Simulation summary

Formula	Symmetry	Case	Functional	Remark	Result	experiment
Ba$_{3}$Pd$_{2}$Cu$_{2}$	C2/m	(010) surface plane, film thickness 6.6 Å	PBEsol	-	E$_{surf}$ 0.8 J m⁻²	-
CaHgO$_{2}$	P6$_{3}$/mmc	-	MACE-MPA-0 (machine-learned potential)	without LO-TO splitting	maximum zone-center phonon frequency (no LO-TO splitting) 741 cm⁻¹	-
Y$_{2}$HfN$_{3}$	I4/mmm	neutral vacancy on the hafnium sublattice, vs. pure elements, 30 atoms/cell	r2SCAN+SOC	doubtful: it includes the strain energy of another functional's geometry	E$_{form}$ 2.9 eV	-
CrNbCN	P4/mmm	-	BEEF-vdW	-	density of electronic states g(E) within roughly 0.4 eV on either side of the Fermi level 0.379 states/eV per atom; maximum site-projected spin moment 2.532 μB	-
WC-type hafnium monosulfide	P$\bar{6}$m2	selenium atom occupying a sulfur lattice site, site fraction 1/18	r2SCAN+SOC	doubtful: it includes the strain energy of another functional's geometry	substitution energy E$_{sub}$ 0.9 eV	-
ScMnRuSi$_{2}$	I$\bar{4}$m2	(100) surface plane, film thickness 5.8 Å	r2SCAN+rVV10	doubtful: it includes the strain energy of another functional's geometry	E$_{surf}$ 2.4 J m⁻²	-
Mg$_{6}$Ag$_{5}$Sn	C2/m	-	PBEsol	-	density of electronic states g(E) within roughly 0.4 eV on either side of the Fermi level 0.286 states/eV per atom	-
V$_{3}$PtN	C2/m	(100) surface plane, film thickness 8.8 Å	PBEsol	-	density of electronic states g(E) within roughly 0.2 eV on either side of the Fermi level 0.996 states/eV per atom	-
Ti6WO12	R-3	(11-20) surface, 9.0 Å film	HSE06	-	maximum site-projected spin moment 0.730 μB	-
Fe$_{3}$PdNi$_{4}$	Pmma	neutral palladium on the iron site (site 1 of 3), 32-site supercell	r2SCAN	-	mean radial shift ⟨Δr⟩ of the defect's first neighbours (negative if inward) 0.027 Å; largest displacement magnitude among host-lattice atoms 0.062 Å	-
MgPd$_{2}$As	Cmcm	(001) surface plane, film thickness 14.4 Å	CHGNet 0.3.0 (machine-learned potential)	-	E$_{surf}$ 0.6 J m⁻²	-
Ti6VRh5	Cmmm	-	PBEsol	-	E$_{f}$ -0.7 eV per atom	-
V$_{2}$GaC	R$\bar{3}$m	(11$\bar{2}$0) surface plane, film thickness 7.3 Å	r2SCAN	-	density of electronic states g(E) within roughly 0.2 eV on either side of the Fermi level 0.624 states/eV per atom	-
ScGeSb3Te7	P3m1	neutral Te vacancy (site 7 of 7), 36-atom cell	r2SCAN+rVV10	-	mean radial shift ⟨Δr⟩ of the defect's first neighbours (negative if inward) -0.162 Å; largest displacement magnitude among host-lattice atoms 0.162 Å	-
rhombohedral bismuth(III) telluride	-	sheet, 3 monolayers	rev-vdW-DF2	-	theoretical band gap E$_{g}$ 0.5 eV	Bi2Te3 (rhombohedral tetradymite, R-3m): band gap = 0.14 eV (film, 10 layers, 300 K, ARPES)
InSn	Pmmn	(001) surface plane, film thickness 13.4 Å	LDA	doubtful: it includes the strain energy of another functional's geometry	E$_{surf}$ 0.4 J m⁻²	-
Rh$_{6}$Zn$_{5}$B	Immm	(001) surface plane, film thickness 12.2 Å	r2SCAN	-	density of electronic states g(E) within roughly 0.2 eV on either side of the Fermi level 0.561 states/eV per atom	-
neptunium diarsenide (NpAs$_{2}$)	P4/nmm	(100) surface plane, film thickness 3.9 Å	HSE06	doubtful: it includes the strain energy of another functional's geometry	E$_{surf}$ 1.1 J m⁻²	-
LiNbOsSn	F$\bar{4}$3m	(110) surface plane, film thickness 8.9 Å	r2SCAN+D3(BJ)-ATM+SOC	-	vacuum work function 4.0 eV	-
TaV3Fe4P4	Pm	-	PET-OMat-S (machine-learned potential)	-	G$_{VRH}$ 129.3 GPa; E$_{VRH}$ 327.5 GPa; highest Γ-point phonon frequency of the simulation cell 444.3 cm⁻¹; E$_{mix}$ (ref. VFeP and TaFeP, both Pnma) 3.286 meV per atom; Poisson's ratio (Hill) 0.266; longitudinal wave velocity of the polycrystalline aggregate 7.128 km/s	-
β-zirconium monosilicide	-	titanium atom occupying a zirconium lattice site, site fraction 1/12	optB88-vdW	-	density of electronic states g(E) within roughly 0.4 eV on either side of the Fermi level 0.357 states/eV per atom	-
TeSe	P2$_{1}$2$_{1}$2$_{1}$	(001) surface plane, film thickness 16.8 Å	HSE06	doubtful: this k-mesh is coarse for a metal	IP 5.0 eV	-
Ba$_{3}$Au$_{2}$In$_{7}$	C2/m	neutral vacancy on the barium sublattice (20-fold site), 36-site supercell	PBEsol	-	density of electronic states g(E) within roughly 0.4 eV on either side of the Fermi level 0.499 states/eV per atom	-
disilver trioxide (Ag$_{2}$O$_{3}$)	Fdd2	-	PBEsol	-	hole eff. mass (directional harmonic avg.) 2.782 m₀	-
GaAlNP	P3m1	(11$\bar{2}$0) surface plane, film thickness 3.5 Å	HSE06+D3(BJ)	-	conduction band minimum below the vacuum level 2.8 eV	-
Hf$_{3}$InN$_{2}$	P6$_{3}$/mmc	aluminum atom occupying an indium lattice site, site fraction 1/6	HSE06	doubtful: it includes the strain energy of another functional's geometry	substitution energy E$_{sub}$ -0.2 eV	-
CoAuSn$_{6}$	R$\bar{3}$	-	LDA	-	density of electronic states g(E) within roughly 0.4 eV on either side of the Fermi level 0.551 states/eV per atom	-
Co2PtNi2Al5	P4/mmm	(101) surface, 8.3 Å film	SevenNet-l3i5 (machine-learned potential)	-	E$_{surf}$ 1.9 J m⁻²	-
CoNi$_{2}$Au$_{3}$Sn$_{6}$	C2/m	-	r2SCAN+rVV10	doubtful: it includes the strain energy of another functional's geometry	E$_{f}$ -0.2 eV per atom	-
Sc2Rh4ZnGa	P4/mmm	neutral Zn-on-Rh antisite, 32-atom cell	r2SCAN	-	mean radial shift ⟨Δr⟩ of the defect's first neighbours (negative if inward) 0.049 Å; largest displacement magnitude among host-lattice atoms 0.073 Å	-
Ta$_{3}$NbC$_{2}$N$_{2}$	P3m1	neutral carbon on the nitrogen site (next to 4 Ta), 32-site supercell	r2SCAN	-	density of electronic states g(E) within roughly 0.4 eV on either side of the Fermi level 0.536 states/eV per atom	-
MnCuGa	P6$_{3}$/mmc	(11$\bar{2}$0) surface plane, film thickness 8.2 Å	HSE06	-	density of electronic states g(E) within roughly 0.2 eV on either side of the Fermi level 0.316 states/eV per atom; DOS spin polarization near E$_{F}$ -33.30 %; maximum site-projected spin moment 4.347 μB	-